Simulation summary

## Ba2ZrSnO6 (space group P4/mmm), Sc incorporated on the Ba sublattice, substitution level 1/6
PW91 results
remark: doubtful: it includes the strain energy of another functional's geometry
substitution energy: 1.38 eV

## rutile titanium dioxide (space group P42/mnm), F incorporated on the O sublattice, substitution level 1/16
HSEsol results
calculated widest gap near the Fermi level: 2.964 eV
calculated gap between filled and empty levels: 0.000 eV
largest spin moment on one atom: 0.160 μB
measured: undoped TiO2 (rutile, P42/mnm): band gap = 3.0 eV (bulk)

## (100)-oriented FeNiB2 surface (space group Pmn21), d_slab = 7.7 Å
RPBE results
remark: doubtful: it includes the strain energy of another functional's geometry
surface energy: 2.86 J/m²

## zinc blende boron nitride
PBEsol+D3(BJ) results
mean electronic relative permittivity: 4.643
measured: electronic permittivity = 4.5

## Pd5Pt3 (space group I4/mmm)
SCAN results
density of states within about 0.4 eV of the Fermi level: 1.470 states/eV per atom

## geikielite (magnesium titanate)
MACE-MPA-0 (machine-learned potential) results
volume: 10.6 Å³ per atom
measured: volume = 10.25 Å³/atom (diffraction)

## CdZnS2 (space group P3m1), (11-20) surface, 7.9 Å film
PBE+D3(BJ) results
electron affinity: 3.92 eV

## Sn2S3Se (space group P3m1)
r²SCAN+D3(BJ) results
calculated widest gap near the Fermi level: 0.889 eV
calculated gap between filled and empty levels: 0.889 eV

## CoFe (space group R-3m), neutral vacancy on the Fe sublattice, 32-atom host supercell
DFT (PBE) results
density of states within about 0.4 eV of the Fermi level: 1.148 states/eV per atom
spin polarisation near the Fermi level: -50.67 %
largest spin moment on one atom: 2.605 μB

## InGa2AlO6 (space group R3), neutral vacancy on the Ga sublattice (site 1 of 2), 40-site supercell, all Δμ = 0 relative to the elemental phases
WC results
remark: doubtful: it includes the strain energy of another functional's geometry
formation energy: 8.93 eV

## MgZnO2 (space group R-3m), (11-20) surface, 4.5 Å film
DFT (PBEsol) results
surface energy: 2.01 J/m²

## SrCu4As2 (space group R-3m), S substituting for As, 12.5% S
r2SCAN meta-GGA results
lattice constant a: 4.138 Å
lattice constant c: 23.70 Å
mean distance from the doped site to its 4 nearest neighbours: 2.419 Å
change in volume per atom: -0.618 %

## (11-20)-oriented In2NAs surface (space group P3m1), d_slab = 7.7 Å
DFT (PBEsol) results
mean distance to the nearest neighbour: 2.236 Å
distance between the film's outermost nuclei: 7.174 Å
shortest distance between two atoms: 2.071 Å

## HgAg3 (space group Pm-3m), (111) surface, 4.7 Å film
DFT-LDA results
work function: 4.87 eV

## (010)-oriented Nb2WMo surface (space group Cmm2), d_slab = 9.2 Å
DFT (PBEsol) results
remark: doubtful: it includes the strain energy of another functional's geometry
surface energy: 3.00 J/m²

## HfZrO4 (space group Pc), neutral O vacancy (site 4 of 4), 24-atom cell
HSE06 hybrid DFT results
calculated widest gap near the Fermi level: 3.291 eV
calculated gap between filled and empty levels: 1.826 eV